Simulation summary

MACE-MPA-0+D3(BJ) (machine-learned potential) gives trigonal Sb4TeSe3Cl4 (No. 156) (biaxially strained by -2.4% in the (0001) plane) a volume of 29.4 Å³ per atom.
PBEsol predicts that rhombohedral Ge7Si6C (No. 160) has a volume of 19.9 Å³ per atom.
r²SCAN predicts that orthorhombic RuAu4Cu3 (No. 47) has a volume of 14.9 Å³ per atom.
MACE-MPA-0 (machine-learned potential) gives monoclinic Ti6NbAl5 (No. 10) a volume of 16.5 Å³ per atom.
vdW-DF3-opt1 gives monoclinic CI4 (tetraiodomethane) (No. 15) (external pressure of 8 GPa) a volume of 26.2 Å³ per atom.
r²SCAN predicts that monoclinic SiO2 (silicon(IV) oxide) (No. 4) has a volume of 14.9 Å³ per atom. Measurements on SiO2 (P3221) find a volume of 12.58 Å³/atom (298 K, diffraction).
BEEF-vdW gives monoclinic IrSi (iridium monosilicide) (No. 14) (biaxially strained by -1.2% in the (001) plane) a volume of 13.9 Å³ per atom. Measurements on unstrained IrSi (Pnma) find a volume of 13.99 Å³/atom (diffraction).
PET-OMAD-S (machine-learned potential) predicts that Sr2Zn3Al (P-6m2) (+2% biaxial strain in the (11-20) plane) has a volume of 25.2 Å³ per atom.
PET-OMat-S (machine-learned potential) gives orthorhombic Lu4PdPtN4 (No. 65) a volume of 14.1 Å³ per atom.
r²SCAN gives tetragonal NbTi4Mo5 (No. 123) a volume of 15.9 Å³ per atom.
rev-vdW-DF2 predicts that cinnabar-type mercury(II) selenide has a volume of 26.5 Å³ per atom. Measurements on HgSe (F-43m) find a volume of 27.98 Å³/atom (diffraction).
rVV10 gives monoclinic C6H14S5 (No. 5) (external pressure of 3 GPa) a volume of 9.8 Å³ per atom.